Computed values

Formula  Symmetry  Functional  Volume [Å³ per atom]  observed
Cs2Cu3ZrF12  R-3m  PBE  17.8  volume = 16.79 Å³/atom (292 K, diffraction)